TiPtSTe3 [Pm] by r2SCAN+D3(BJ) → ΔHf -0.72 eV/atom
InAlPSb [R3m], ε_biax = -2.4% in the (0001) plane by vdW-DF-C09 → density of states within about 0.2 eV of the Fermi energy 0.107 states/eV per atom
HfSeTe [P3m1], ε_biax = +1% in the (0001) plane by DFT-LDA → density of states within about 0.2 eV of the Fermi energy 0.249 states/eV per atom, mean magnitude of the group velocity on the Fermi surface 4.232 10⁵ m/s, mean in-plane stress σ∥ (positive = tensile) 1.014 GPa
Hf3CN2 [P-62m] by r2SCAN meta-GGA → ρλ along the c-axis 6.456 10⁻¹⁶ Ω m²
BaSrTe2 [R3m] by SCAN → mean atomic volume 40.8 Å³/atom
2H-WSe2 [P63/mmc] by HSE06+D3(BJ) → calculated E_gap 1.49 eV [experiment: band gap = 1.2 eV (layer-type)]
Pb2CaMoO6 [C2/m] by N12 → mean atomic volume 13.9 Å³/atom
Ca2YS3 [P-3m1], uniaxial strain ε = +3% along [0001] by HSE06 hybrid DFT → mean atomic volume 22.4 Å³/atom
ScCoFeGe2 [I-4m2], ε_biax = -0.75% in the (001) plane by r2SCAN meta-GGA → unit cell dimension a 3.857 Å, lattice parameter c 9.771 Å, crystal density 6.968 g/cc, average nearest-neighbor distance 2.419 Å, shortest center-to-vertex distance in the Co coordination polyhedron 2.276 Å, largest Co–ligand distance in the first coordination shell 2.276 Å
KMg4As3 [R-3m], using the KMg4Sb3 cell parameters by r2SCAN meta-GGA (remark: without LO-TO splitting) → highest optical phonon frequency at Γ 327 1/cm
SnGe [C2/m], at 4 GPa by HSEsol → mean atomic volume 26.3 Å³/atom
SiSSe [Ima2], ε_biax = -1% in the (010) plane by HSE06+D3 → unit cell dimension a 5.624 Å, unit cell dimension b 10.54 Å, lattice parameter c 5.671 Å, crystal density 2.749 g/cc, average nearest-neighbor distance 2.173 Å, shortest center-to-vertex distance in the Se coordination polyhedron 2.264 Å [experiment: unstrained SiSSe (phase not stated): density = 2.63 g/cm³ (orthorhombic, shock-synthesised)]
Cu4AlGaS6 [Cm] by DFT (PBEsol) → mean atomic volume 17.8 Å³/atom
NbCrN [P4/nmm], uniaxial strain ε = -2% along [001] by MACE-MPA-0 (machine-learned potential) → mean atomic volume 11.2 Å³/atom [experiment: unstrained NbCrN (P4/nmm): volume = 11.36 Å³/atom (diffraction)]
CaAg2Zn2 [I4/mmm] by HSE06 hybrid DFT → density of states within about 0.2 eV of the Fermi energy 0.360 states/eV per atom, polycrystalline shear modulus in the Voigt-Reuss-Hill approximation 16.81 GPa, Young's modulus (Voigt–Reuss–Hill average) 45.73 GPa, elastic modulus C11 63.39 GPa, elastic modulus C12 42.48 GPa, elastic modulus C13 51.73 GPa
LiSr2AgAs2 [P-6m2] by HSEsol → calculated E_gap 0.88 eV
PtPbS [Pca2_1] by DFT (PBEsol) → wavenumber of the lowest-lying optical phonon at the Brillouin zone centre (negative if imaginary) 64.60 1/cm
HgAg2SiS4 [I-42m] by PET-OMAD-S (machine-learned potential) → incompressibility 65 GPa
CsRbZnTe [F-43m] by r2SCAN+D3(BJ)-ATM → mean atomic volume 41.6 Å³/atom
AsNO [P32] by HSE06 hybrid DFT → calculated E_gap 3.89 eV
SiGe2 [C222_1] by DFT (PBEsol) → calculated E_gap 0.71 eV
K2ThSnS4 [P2/m], using the Tl2ThSnS4 cell parameters by DFT (PBEsol) (remark: without LO-TO splitting) → highest optical phonon frequency at Γ 288 1/cm
NbTa2 [Fd-3m] by rMS-RPBEl → mean atomic volume 18.6 Å³/atom
Mg2Pd2Al [Immm] by DFT (PBEsol) → wavenumber of the lowest-lying optical phonon at the Brillouin zone centre (negative if imaginary) 83.53 1/cm
Sn2Ge2Se2STe [Pm] by r2SCAN meta-GGA (remark: doubtful: it includes the strain energy of another functional's geometry) → enthalpy of mixing ΔH_mix from the Pm end members Sn2Ge2Se3Te and Sn2Ge2S3Te -3.889 meV per atom
RaCaBr4 [C2/m] by HSE06 hybrid DFT → mean atomic volume 35.7 Å³/atom
Rb2PbCd2Se4 [C2/m] by r2SCAN meta-GGA (remark: doubtful) → hole eff. mass (directional harmonic avg.) 1.041 m₀
V2In [I4/mmm], ε_biax = -2% in the (001) plane by PET-MAD-S 1.6 (machine-learned potential) → mean atomic volume 15.5 Å³/atom
Ga2Al2As3Sb [Fmm2] by GFN1-xTB (tight binding) → incompressibility 62 GPa
Cu3NbSe2Te2 [Cmm2] by DFT (PBEsol) (remark: without LO-TO splitting) → highest optical phonon frequency at Γ 308 1/cm
Ca3SeO6 [R-3] by DFT (PBEsol) → static refractive index n(0) averaged over directions 1.975, Δn (ne − no) -0.001
Sc4AsSb3 [Cmmm] by HSE06 hybrid DFT (remark: without LO-TO splitting) → highest optical phonon frequency at Γ 273 1/cm